DFT results

compound; symmetry; case; expt.; theory; remark; result
CdI2-type SiS2; P-3m1; -; SiS2 (I-42d): volume 21.34 Å³/atom (diffraction); DFT (LDA); -; cell volume per atom 17.5 A^3/atom
Al4N3P; P3m1; -; -; hybrid DFT (HSE06); without LO-TO splitting; top zone-centre optical mode 796 cm-1
CsN3; R-3m; -; -; DFT (PBEsol); -; total (electronic + ionic) dielectric constant 5.1
WRu3In2; P4/mmm; -; -; DFT (r2SCAN); -; near-Fermi-level density of states (DOS, window half-width ≈ 0.2 eV) 0.585 states/eV per atom
TaVNbRu; P4mm; -; -; DFT (r2SCAN); -; "ρ_calc 11.27 g/cm³; average nearest-neighbor distance 2.698 Å; unit cell dimension a 3.136 Å; c lattice constant 6.379 Å; average distance from the Nb site to its 14 nearest neighbors 2.930 Å"
NaCa2InBr6; R3; -; -; hybrid DFT (HSE06); -; cell volume per atom 34.0 A^3/atom
LiNbO3-type ZnGeO3; R3c; +5.4% shear strain between [1-100] and [11-20]; -; hybrid DFT (HSE06); -; calculated E_g^dir 3.605 eV
Ruddlesden-Popper Ba2ZrO4; I4/mmm; -; -; GW (G0W0 from PBEsol); -; calculated E_g^dir 4.893 eV
BeCdO2; P-4m2; -; -; M06-SX; -; "calculated E_g^dir 2.752 eV; ΔE relative to Pmn21 118.7 meV per atom"
SnTi2S6; C2/m; -; -; DFT (LDA); doubtful: the gap is so narrow that the bands may be inverted; effective mass of electrons 0.70 m₀
full-Heusler Co2FeSi; -; -; a = 5.658 Å; DFT (r2SCAN); -; "unit cell dimension a 5.600 Å; ρ_calc 7.632 g/cm³; average nearest-neighbor distance 2.425 Å"
wurtzite GaN; P63mc; +3% biaxial strain in the (10-10) plane; unstrained GaN (P63mc): highest zone-centre phonon 692 cm⁻¹ (300 K, inelastic x-ray scattering); DFT (r2SCAN); without LO-TO splitting; top zone-centre optical mode 650 cm-1
Li2BaCaP2; P-3m1; -; -; hybrid DFT (HSE06); -; ΔH_f -1.09 eV atom⁻¹
RuPt3; I4/mmm; -; -; optPBE-vdW; -; "near-Fermi-level density of states (DOS, window half-width ≈ 0.2 eV) 1.448 states/eV per atom; mean Fermi speed 3.366 10⁵ m/s"
CuInSn; F-43m; -; -; PET-OMAD-S (machine-learned potential); -; "polycrystalline longitudinal sound velocity 3.386 km/s; polycrystalline transverse sound velocity 1.539 km/s; Debye temperature from elastic constants 187.3 K"
Mo3PtSe8; R-3; -; -; DFT (PBEsol); -; cell volume per atom 19.1 A^3/atom